## RbKSnCl<sub>6</sub> [No. 82]
HSE06 hybrid DFT results
atomic volume: 30.3 Å³/atom

## NaCl-type CdS
SCAN+rVV10 results
atomic volume: 20.1 Å³/atom
experiment: CdS (F-43m): volume 24.81 Å³/atom (diffraction)

## InGa<sub>2</sub> [No. 139]
HSE06 hybrid DFT results
remark: doubtful: it relaxed to a cell whose proportions differ from the given one's by over 8%
atomic volume: 21.2 Å³/atom

## V<sub>2</sub>W<sub>7</sub> [No. 164]
r2SCAN meta-GGA results
atomic volume: 15.4 Å³/atom

## Sc<sub>4</sub>PdNi<sub>3</sub> [No. 166], -1% biaxial strain in the (0001) plane
MACE-MPA-0 (machine-learned potential) results
atomic volume: 16.4 Å³/atom

## Ba<sub>3</sub>Mg<sub>3</sub>In<sub>2</sub>Ga [No. 189], +2% biaxial strain in the (11-20) plane
DFT (PBEsol) results
atomic volume: 31.8 Å³/atom

## SrTa<sub>2</sub>O<sub>6</sub> [No. 12], +0.5% biaxial strain in the (100) plane
DFT (PBEsol) results
atomic volume: 14.7 Å³/atom
experiment: unstrained SrTa2O6 (Pnma): volume 13.12 Å³/atom (diffraction)

## RuMo<sub>3</sub> [No. 11], at 3 GPa
DFT (PBEsol) results
atomic volume: 14.9 Å³/atom

## Pt6GeSi2 [Fmmm], -0.8% biaxial strain in the (001) plane
DFT (PBEsol) results
atomic volume: 15.6 Å³/atom

## Cs4In4As3P [P1]
MACE-MPA-0 (machine-learned potential) results
atomic volume: 35.9 Å³/atom

## Pd<sub>4</sub>NiCuGa<sub>2</sub> [No. 123]
DFT (PBEsol) results
atomic volume: 13.4 Å³/atom

## PtCu3 [Pm-3m], +1% biaxial strain in the (110) plane
DFT (PBEsol) results
atomic volume: 12.5 Å³/atom

## Mn2FePtPd2 [P4mm]
DFT (PBEsol) results
remark: not the ground state
atomic volume: 14.0 Å³/atom

## AgMnTiS<sub>4</sub> [No. 74], -1.5% biaxial strain in the (001) plane
DFT (PBEsol) results
atomic volume: 18.1 Å³/atom

## Ca<sub>2</sub>RhPt<sub>3</sub> [No. 166]
MACE-MPA-0 (machine-learned potential) results
atomic volume: 18.7 Å³/atom

## U2PN2 [P-3m1]
OFR2 results
remark: doubtful
atomic volume: 16.1 Å³/atom

## TiRuRhAl [No. 216], +2.4% biaxial strain in the (110) plane
HSE06 hybrid DFT results
atomic volume: 14.1 Å³/atom

## CaSr<sub>2</sub>PdO<sub>5</sub> [No. 71]
DFT (PBEsol) results
atomic volume: 14.2 Å³/atom

## Co3AgAl4 [P4/mmm], at 6 GPa
DFT (PBEsol) results
atomic volume: 12.0 Å³/atom

## Ba2IrHgN [P4/mmm]
BEEF-vdW results
atomic volume: 26.9 Å³/atom

## InGa<sub>5</sub>P<sub>2</sub>Sb<sub>4</sub> [No. 156]
SG4 results
atomic volume: 26.4 Å³/atom

## ThTeF2 [Pmmn]
DFT (PBEsol) results
atomic volume: 18.9 Å³/atom

## LiLu<sub>2</sub>FeO<sub>6</sub> [No. 148], spins parallel
DFT (PBEsol) results
atomic volume: 10.1 Å³/atom

## Ne [No. 229]
r2SCAN+D3(BJ) results
remark: doubtful: two programs disagree under rVV10
atomic volume: 17.7 Å³/atom